Computed values

Q: What does GGA-PBEsol give for rubidium potassium lead antimonide (RbKPb2Sb2) (Cm)?
A: The atomic volume is 38 Å3/atom.

Q: What does DFT-LDA give for barium strontium titanium oxide (BaSrTi2O6) (Fm-3m)?
A: The atomic volume is 12 Å3/atom.

Q: What does PET-OMat-S+D3(BJ) (machine-learned potential) give for Hf2PtSe4TeS (Cm)?
A: The atomic volume is 23 Å3/atom.

Task: estimate the r²SCAN result for barium palladium germanide (BaPdGe2) (R-3m).
Answer: atomic volume 24 Å3/atom

Q: What does SevenNet-l3i5 (machine-learned potential) give for Ta5V3Mo4Os4 intermetallic (P-43m)?
A: The atomic volume is 16 Å3/atom.

Q: What does GGA-PBEsol give for CaAg2GeF8 (Cmmm)?
A: The atomic volume is 16 Å3/atom.

Task: estimate the HSE result for strontium tin selenide (SrSnSe2) (Cm).
Answer: atomic volume 30 Å3/atom

Task: estimate the SevenNet-0 (machine-learned potential) result for Mo4Pd3Pt5 intermetallic (C2).
Answer: atomic volume 15 Å3/atom

Q: What does PET-OMAD-S (machine-learned potential) give for Zr2N2O (C2/m)?
A: The atomic volume is 14 Å3/atom.

Q: What does HSE give for RbLi2BrCl2 (Immm)?
A: The atomic volume is 25 Å3/atom.

Q: What does r²SCAN+D3(BJ)-ATM give for Li2TeCl6 (P-31m)?
A: The atomic volume is 23 Å3/atom.

Q: What does rev-vdW-DF2 give for Al2SnI6 (R3)?
A: The atomic volume is 40 Å3/atom.

Task: estimate the PET-MAD-S 1.6 (machine-learned potential) result for Hf2CSe MAX phase.
Answer: atomic volume 16 Å3/atom

Q: What does SOGGA give for ZrCuGeAs (P4/nmm)?
A: The atomic volume is 16 Å3/atom.

Q: What does GGA-PBEsol give for zirconium nickel germanide (ZrNi3Ge2) (P63/mmc)?
A: The atomic volume is 14 Å3/atom.

Task: estimate the PET-OMat-S (machine-learned potential) result for MgSc2Co intermetallic (P4/mmm).
Answer: atomic volume 20 Å3/atom

Task: estimate the HSE result for Zn2SnSiAs4 (I-42m).
Answer: atomic volume 23 Å3/atom

Task: estimate the HSE06+D3 result for hafnium tin sulfide (Hf2SnS6) (P-31m).
Answer: atomic volume 23 Å3/atom

Task: estimate the AM05 result for GaAl3SbPAs2 (Amm2).
Answer: atomic volume 24 Å3/atom

Task: estimate the HSE06+D3 result for AgNCO (P21/m).
Answer: atomic volume 16 Å3/atom
As measured, it has a volume of 14.89 Å³/atom (diffraction).

Q: What does GGA-PBEsol give for yttrium platinum silicide (Y2PtSi) (P21/m)?
A: The atomic volume is 22 Å3/atom.

Task: estimate the PET-OMat-S (machine-learned potential) result for Sb3AsAg4Se8 (R-3m).
Answer: atomic volume 24 Å3/atom

Q: What does GGA-PBEsol give for strontium calcium silicide (SrCaSi) (F-43m)?
A: The atomic volume is 33 Å3/atom.
In experiments on SrCaSi (Pnma), the volume is 30.63 Å³/atom (diffraction).

Task: estimate the r²SCAN result for lithium beryllium tin germanide (Li8Be4Sn3Ge) (P-43m).
Answer: atomic volume 14 Å3/atom